r²SCAN shifted to the HSE06 gap predicts that Cu$_{2}$MnTiS$_{4}$ (space group I-42m) has a computed absorption edge offset above E$_{g}$ of 0.10 eV, a direct optical absorption onset E$_{onset}$ at 10 μm⁻¹ of 2.30 eV, a direct absorption coefficient at 589 nm of 2.0 per μm and a theoretical maximum power conversion efficiency of a 0.5 μm thick solar cell from direct absorption of 21.7 %.

r2SCAN gives Bi2GaO5 (space group C2/c) a Fermi-level density of states of 0.083 per eV per atom.

r2SCAN predicts that AgF$_{2}$ (space group I4/mcm) has a volume per atom of 13.8 Å³/atom. Measurements on AgF2 (Pbca) find a volume of 13.59 Å³/atom (diffraction).

r2SCAN predicts that GdThPd$_{2}$ (space group Amm2) has a Gd 5d electron count per atom (filled states) of 2.0, an occupied Gd 5d band center relative to the Fermi level of -2.18 eV, a Gd 4f electron count per atom (filled states) of 7.0, an occupied Gd 4f band center relative to the Fermi level of -5.54 eV, a Th 6d electron count per atom (filled states) of 2.8 and an occupied Th 6d band center relative to the Fermi level of -2.40 eV.

r2SCAN gives LiAsO$_{3}$ (space group C2/c) an As 4s electron count per atom (filled states) of 0.5, a centroid of the occupied As 4s PDOS (E$_{VBM}$ = 0) of -8.36 eV, an As 4p electron count per atom (filled states) of 1.2, a centroid of the occupied As 4p PDOS (E$_{VBM}$ = 0) of -4.52 eV, an O 2p electron count per atom (filled states) of 5.0 and a centroid of the occupied O 2p PDOS (E$_{VBM}$ = 0) of -2.06 eV.

r2SCAN predicts that YCuMgSe3 (space group Cmcm) has a volume per atom of 21.9 Å³/atom.

r2SCAN gives SrPt$_{2}$ZnSi$_{2}$ (space group P-3m1) a Pt 5d electron count per atom (filled states) of 9.1, an occupied Pt 5d band center relative to the Fermi level of -4.25 eV, a Zn 3d electron count per atom (filled states) of 10, an occupied Zn 3d band center relative to the Fermi level of -8.03 eV, a Si 3p electron count per atom (filled states) of 3.3 and an occupied Si 3p band center relative to the Fermi level of -3.93 eV.

HSE06 gives cubic TiRhBa2O6 (space group No. 225) a computed bandgap E$_{g}$ for a single spin orientation of 2.84 eV.

r²SCAN+rVV10 shifted to the HSE06 gap predicts that Ag$_{2}$AuPSe$_{4}$ (space group I-4) has a zero-frequency electronic refractive index of 3.20, an electronic contribution to the dielectric constant of 10.2, a real part of the complex refractive index at 589 nm of 3.85, a long-wavelength Δn of 0.004, a birefringence Δn at 589 nm of 0.194 and a direct optical absorption onset E$_{onset}$ at 1 μm⁻¹ of 0.86 eV.

r²SCAN+rVV10 predicts that NbNi2Te2Se (space group P21/m) has a ρλ along the worst axis of 283 ×10⁻¹⁶ Ω m².

r²SCAN+rVV10 gives C$_{15}$H$_{13}$N$_{3}$O$_{5}$ (space group P-1) a H–O nearest-neighbor distance of 0.98 Å, a C–H nearest-neighbor distance of 1.08 Å, an O–N nearest-neighbor distance of 1.22 Å, a C–N nearest-neighbor distance of 1.29 Å, a C–O nearest-neighbor distance of 1.35 Å and a NN C–C separation of 1.38 Å.

r2SCAN predicts that Na2Au2Zn (space group Immm) has an average partial charge on sodium by Bader partitioning of 0.80 e, an average partial charge on gold by Bader partitioning of -0.89 e and an average partial charge on zinc by Bader partitioning of 0.19 e.

r2SCAN predicts that HfNbRu2 (space group P4/mmm) has a Fermi-level density of states of 0.83 per eV per atom.

r2SCAN gives Cu$_{2}$AgZn$_{2}$Al$_{2}$ (space group C2/m) an absorptive part of the interband relative permittivity at 0.5 eV of 54, an absorptive part of the interband relative permittivity at 0.75 eV of 48, an absorptive part of the interband relative permittivity at 1 eV of 45, an absorptive part of the interband relative permittivity at 1.25 eV of 38, an absorptive part of the interband relative permittivity at 1.5 eV of 31 and an absorptive part of the interband relative permittivity at 2 eV of 19.

r²SCAN+rVV10 predicts that GaPaCl$_{5}$ (space group C2/c) has a formation energy per atom of -1.78 eV per atom.

r2SCAN predicts that YRhSi2 (space group Cmcm) has an incompressibility of 133 GPa.

r²SCAN + spin-orbit coupling predicts that BaAgB$_{9}$O$_{15}$ (space group R3c) has a spin-splitting energy ΔE (VB) of 0.00 meV and an energy separation of the spin-split conduction bands of 0.00 meV.

r²SCAN+U gives Rb$_{3}$PuF$_{7}$ (space group Cm) a formation energy per atom of -3.45 eV per atom.

r2SCAN gives CuP$_{4}$O$_{11}$ (space group P-1) a saturation magnetisation μ_0M_s of 0.059 T.

r2SCAN predicts that SrCdGa$_{3}$ (space group I-4m2) has an absorption cross section per particle volume (C$_{abs}$/V) for a small sphere immersed in water, 400 to 700 nm of 12 μm²/μm³ and an absorption cross section per particle volume (C$_{abs}$/V) for a small sphere immersed in water, 700 to 1350 nm of 5.7 μm²/μm³.

r²SCAN+rVV10 predicts that BaEr2Te4 (space group Pnma) has a mean Bader atomic volume of barium of 28.3 Å3, a mean Bader atomic volume of erbium of 17.0 Å3 and a mean Bader atomic volume of tellurium of 44.9 Å3.

HSE06 predicts that CaMnIrSi$_{2}$ (space group I-4m2) has a computed band gap of 0.00 eV.

r2SCAN gives LiNbO$_{3}$ (space group Pnma) a mean Bader atomic volume of lithium of 3.3 Å3, a mean Bader atomic volume of niobium of 8.8 Å3 and a mean Bader atomic volume of oxygen of 13.5 Å3.

r2SCAN gives V$_{2}$W$_{3}$ (space group P-1) a reflectance at a wavelength of 450 nm of 55 %, a reflectance at a wavelength of 550 nm of 55 %, a reflectance at a wavelength of 633 nm of 58 % and a reflectance at a wavelength of 650 nm of 58 %.